With a learned potential, on a structure that the potential relaxed and DFT didn't, we obtain for KFeO2 (space group R-3m) a volume of the MLFF-optimized structure without DFT optimization of 12.25 Å³/atom, a MLFF formation energy E_form of the MLFF-optimised structure without DFT re-optimisation of -1.713 eV atom⁻¹ and a MLIP energy above competing phases (MLIP-relaxed structure, no DFT relaxation) of 103 meV atom⁻¹. Measurements on KFeO2 (Pbca) find a volume of 15.55 Å³/atom (diffraction) and a formation enthalpy of -691 kJ/mol (298 K, thermochemical tables). Calculations on Nd3O13H17 (space group Pm) with a learned potential, on a structure that the potential relaxed and DFT didn't yield a volume of the MLFF-optimized structure without DFT optimization of 8.58 Å³/atom, a MLFF formation energy E_form of the MLFF-optimised structure without DFT re-optimisation of -1.739 eV atom⁻¹ and a MLIP energy above competing phases (MLIP-relaxed structure, no DFT relaxation) of 24 meV atom⁻¹. Calculations on Cs3NiO6 (space group P-1) with a learned potential, on a structure that the potential relaxed and DFT didn't yield a volume of the MLFF-optimized structure without DFT optimization of 22.57 Å³/atom, a MLFF formation energy E_form of the MLFF-optimised structure without DFT re-optimisation of -1.092 eV atom⁻¹ and a MLIP energy above competing phases (MLIP-relaxed structure, no DFT relaxation) of 26 meV atom⁻¹. With a learned potential, on a structure that the potential relaxed and DFT didn't, we obtain for LaCoNi4 (space group Cmmm) a volume of the MLFF-optimized structure without DFT optimization of 14.20 Å³/atom, a MLFF formation energy E_form of the MLFF-optimised structure without DFT re-optimisation of -0.206 eV atom⁻¹ and a MLIP energy above competing phases (MLIP-relaxed structure, no DFT relaxation) of 32 meV atom⁻¹. As measured, LaCoNi4 (CaCu5 type, P6/mmm) has a formation enthalpy of -147.3 kJ/mol (298 K). With a learned potential, on a structure that the potential relaxed and DFT didn't, we obtain for LiGdO2 (space group P-4n2) a volume of the MLFF-optimized structure without DFT optimization of 12.64 Å³/atom, a MLFF formation energy E_form of the MLFF-optimised structure without DFT re-optimisation of -3.059 eV atom⁻¹ and a MLIP energy above competing phases (MLIP-relaxed structure, no DFT relaxation) of 106 meV atom⁻¹. With a learned potential, on a structure that the potential relaxed and DFT didn't, we obtain for CuFeF6 (space group P42nm) a volume of the MLFF-optimized structure without DFT optimization of 11.53 Å³/atom, a MLFF formation energy E_form of the MLFF-optimised structure without DFT re-optimisation of -1.961 eV atom⁻¹ and a MLIP energy above competing phases (MLIP-relaxed structure, no DFT relaxation) of 29 meV atom⁻¹. With a learned potential, on a structure that the potential relaxed and DFT didn't, we obtain for CeV2O7 (space group Cmc21) a volume of the MLFF-optimized structure without DFT optimization of 11.65 Å³/atom, a MLFF formation energy E_form of the MLFF-optimised structure without DFT re-optimisation of -2.739 eV atom⁻¹ and a MLIP energy above competing phases (MLIP-relaxed structure, no DFT relaxation) of 36 meV atom⁻¹. With a learned potential, on a structure that the potential relaxed and DFT didn't, we obtain for Li3P7 (space group Pnma) a volume of the MLFF-optimized structure without DFT optimization of 20.15 Å³/atom, a MLFF formation energy E_form of the MLFF-optimised structure without DFT re-optimisation of -0.377 eV atom⁻¹ and a MLIP energy above competing phases (MLIP-relaxed structure, no DFT relaxation) of 43 meV atom⁻¹.